{"formula": "MgSc2In", "sg": "C2/m", "xc": "HSE06 hybrid DFT", "computed band gap [eV]": 0.00}
{"formula": "ordered CoNiGe0.5Si1.5", "sg": "No. 42", "case": "(110) face, 8.8 Å thick layer", "xc": "HISS", "computed band gap [eV]": 0.00}
{"formula": "AuCoO2", "sg": "R-3m", "case": "(11-20) surface, 7.2 Å film", "xc": "DFT (PBEsol)", "computed band gap [eV]": 0.00}
{"formula": "Sc3GeS2", "sg": "Immm", "case": "(001) surface, 16.7 Å film", "xc": "DFT (PBEsol)", "computed band gap [eV]": 0.00}
{"formula": "Ti2Ru4PtAl3", "sg": "R3m", "case": "(11-20) surface, 8.5 Å film", "xc": "HSE12", "computed band gap [eV]": 0.00}
{"formula": "MgRh2Al", "sg": "P4/mmm", "case": "(110) surface, 8.5 Å film", "xc": "HSE06 hybrid DFT", "computed band gap [eV]": 0.00}
{"formula": "NiAgIn2", "sg": "No. 44", "case": "(010) face, 10.8 Å thick layer", "xc": "HISS", "computed band gap [eV]": 0.00}
{"formula": "MgPd3P", "sg": "No. 11", "case": "(010) face, 7.8 Å thick layer", "xc": "vdW-DF-C09", "computed band gap [eV]": 0.00}
{"formula": "Bi2SnO5", "sg": "No. 36", "xc": "SCAN", "computed band gap [eV]": 2.06}
{"formula": "BaPdCuSi", "sg": "R3m", "case": "(11-20) surface, 4.2 Å film", "xc": "DFT (PBEsol)", "computed band gap [eV]": 0.00}
{"formula": "TiGeTe6", "sg": "No. 12", "case": "isolated sheet, number of layers: 2", "xc": "HSEsol+SOC", "computed band gap [eV]": 0.57}
{"formula": "MnRu5Al4", "sg": "No. 123", "case": "(110) face, 8.4 Å thick layer", "xc": "DFT-LDA", "computed band gap [eV]": 0.00}
{"formula": "ScRu2P2", "sg": "No. 139", "xc": "HSE06 hybrid DFT", "computed band gap [eV]": 0.00}
{"formula": "ordered CdSe0.25S0.25Te0.5", "sg": "No. 6", "xc": "DFT-LDA", "remark": "doubtful: the gap is so narrow that the bands may be crossed or inverted", "computed band gap [eV]": 0.04}
{"formula": "Co3In2O8", "sg": "No. 12", "xc": "HSE06 hybrid DFT", "remark": "doubtful", "computed band gap [eV]": 0.66}
{"formula": "Y3CuAl3Ge2", "sg": "No. 189", "case": "(10-10) face, 12.0 Å thick layer", "xc": "r2SCAN meta-GGA", "computed band gap [eV]": 0.00}
{"formula": "HgS", "sg": "No. 59", "case": "(100) face, 4.2 Å thick layer", "xc": "SCAN+rVV10", "computed band gap [eV]": 1.75, "measured": "bulk HgS (α, P3121): band gap 2.03 eV (direct)"}
{"formula": "BaSr2CrF8", "sg": "No. 2", "case": "(110) face, 3.5 Å thick layer", "xc": "DFT (PBEsol)", "computed band gap [eV]": 2.08}
{"formula": "YBiO4", "sg": "P2/c", "case": "(001) surface, 5.4 Å film", "xc": "HISS", "computed band gap [eV]": 3.81}
{"formula": "GeSe", "sg": "No. 166", "case": "isolated sheet, number of layers: 2", "xc": "HSE06 hybrid DFT", "computed band gap [eV]": 0.94, "measured": "GeSe (Pnma): band gap 1.26 eV (nanostructure, 4 layers, diffuse reflectance)"}
{"formula": "TiVO4", "sg": "Pmma", "case": "(100) surface, 3.8 Å film", "xc": "HSE06 hybrid DFT", "remark": "doubtful", "computed band gap [eV]": 1.82}
{"formula": "SnZnS2", "sg": "P63mc", "case": "sheet, 1 layer", "xc": "r²SCAN+rVV10", "computed band gap [eV]": 1.05}
{"formula": "CaY2Cu", "sg": "No. 123", "case": "(110) face, 12.4 Å thick layer", "xc": "HSE06 hybrid DFT", "computed band gap [eV]": 0.00}
{"formula": "SrNi2Si2", "sg": "No. 139", "case": "(101) face, 3.7 Å thick layer", "xc": "DFT-LDA", "computed band gap [eV]": 0.00}